Computed values

With r²SCAN, we obtain for orthorhombic ZnBeGeO4 (space group Pnma, No. 62) a mean atomic volume of 9.3 Å³ per atom.

Calculations on hexagonal Li-Ca compound Li5Ca (space group P6/mmm, No. 191) with r²SCAN yield a mean atomic volume of 25.1 Å³ per atom.

With r²SCAN, we obtain for tetragonal Li-Pd-Cu-Au compound LiPdCuAu (space group P4/nmm, No. 129) a mean atomic volume of 13.9 Å³ per atom.

Calculations on orthorhombic sodium aluminum arsenide (Na3Al2As3) (space group Cmcm, No. 63) with r²SCAN yield a mean atomic volume of 22.6 Å³ per atom.

With r2SCAN+rVV10, we obtain for tetragonal B5H9 (pentaborane(9)) (space group I4mm, No. 107) a mean atomic volume of 9.1 Å³ per atom. Experiment gives it a volume of 9.85 Å³/atom (diffraction).

Calculations on hexagonal K2ReH9 (potassium nonahydridorhenate) (space group P-62m, No. 189) with r²SCAN yield a mean atomic volume of 12.0 Å³ per atom. Experimentally, it has a volume of 12.30 Å³/atom (diffraction).

With r2SCAN+rVV10, we obtain for tetragonal sodium lithium chloride (NaLiCl2) (space group I4_1/amd, No. 141) a mean atomic volume of 19.1 Å³ per atom.

Calculations on tetragonal Zr2Cu with GGA-PBE yield a mean atomic volume of 19.5 Å³ per atom. When Zr2Cu (I4/mmm) is measured, the volume is 19.33 Å³/atom (diffraction).